Calculated properties

Q: What does PBEsol+SOC give for GdOH (P4/nmm)?
A: The net magnetic moment is 2.32 μB per atom.

Q: What does r2SCAN give for VCrIr₃Co₃ (P6̄m2) (remark: doubtful)?
A: The formation energy is -0.20 eV per atom.

Q: What does HSE06 give for AlSb (P4₂/mnm) (remark: without LO-TO splitting)?
A: The highest zone-center phonon frequency is 336 cm⁻¹.
In experiments on AlSb (F-43m), the highest zone-centre phonon is 319 cm⁻¹ (infrared reststrahlen reflectivity).

Q: What does SevenNet-0 (machine-learned potential) give for VPSe (Immm) (on the lattice of NbPSe) (remark: without LO-TO splitting)?
A: The highest zone-center phonon frequency is 469 cm⁻¹.

Q: What does PBEsol give for TaNbSi3C5 (P3m1)?
A: The formation energy is 0.05 eV per atom.

Q: What does mBEEF give for CsK₄CuO₂Se (P4/mmm)?
A: The calculated smallest direct gap is 1.663 eV.

Task: estimate the r²SCAN-L result for MoPtAl₂ (P4/mmm) (-2% equibiaxial strain in (001)).
Answer: density of states within about 0.2 eV of the Fermi level 0.763 states/eV per atom, mean Fermi velocity 2.841 10⁵ m/s, energy relative to the unstrained cell 4.323 meV/atom and mean in-plane stress, positive in tension -2.356 GPa

Task: estimate the LDA result for Ti₇MnGe₄ (C2/m) (-0.8% equibiaxial strain in (001)).
Answer: calculated band gap 0.00 eV